DFT (PBE) predicts that Zn7S4Se3 in R3m (R3m ordering, 43% unlike pairs) has a volume of 21.6 Å³/atom. PET-MAD-S 1.6 (machine-learned potential) predicts that ordered CdSe0.5Te0.5 in R-3m (+2.4% (0001) biaxial strain) has a volume of 26.2 Å³/atom. PET-OMat-S+D3(BJ) (machine-learned potential) gives wurtzite InP in P63mc a volume of 25.6 Å³/atom. In the lab, InP (F-43m) shows a volume of 25.27 Å³/atom (diffraction). PET-OMAD-S+D3(BJ) (machine-learned potential) predicts that ordered W0.25Mo0.75S1.5Se0.5 in Cm has a volume of 16.9 Å³/atom. PET-OMat-S+D3(BJ) (machine-learned potential) predicts that Ga2AlN3 in R3 has a volume of 11.1 Å³/atom. DFT (PBEsol) predicts that La2YAl3O9 in Cmmm (under 6 GPa) has a volume of 10.2 Å³/atom. DFT (PBE) predicts that CuGaSi2O6 in C2/c has a volume of 14.1 Å³/atom. DFT (PBEsol) gives HfZr2MoSi4 in Pmmm a volume of 16.5 Å³/atom. WC predicts that Mg3O2Se in P-3m1 has a volume of 12.8 Å³/atom. DFT-LDA gives wurtzite GaN in P63mc a volume of 11.1 Å³/atom. In the lab, it shows a volume of 11.52 Å³/atom (diffraction). vdW-DF-C09 gives CaCdZn2O4 in Amm2 (-1.5% (010) biaxial strain) a volume of 14.5 Å³/atom. DFT (PBE) predicts that ordered ZrGe0.5Si0.5O4 in Pmmm has a volume of 11.2 Å³/atom. GFN1-xTB (tight binding) gives ordered AlAs0.5P0.5 in R3m (+1% (11-20) biaxial strain) a volume of 21.8 Å³/atom. DFT (PBEsol) predicts that SrZrO3 in Cmcm has a volume of 13.7 Å³/atom. In the lab, SrZrO3 (Pnma) shows a volume of 13.79 Å³/atom (diffraction). DFT (PBEsol) predicts that Ti2GeSi3 in P2/c (+3% biaxial strain in the (001) plane) has a volume of 15.0 Å³/atom. DFT (PBE) gives C15 LaNi2 (-0.5% (110) biaxial strain) a volume of 16.6 Å³/atom. Measurements on unstrained LaNi2 (Fd-3m) find a volume of 16.56 Å³/atom (diffraction).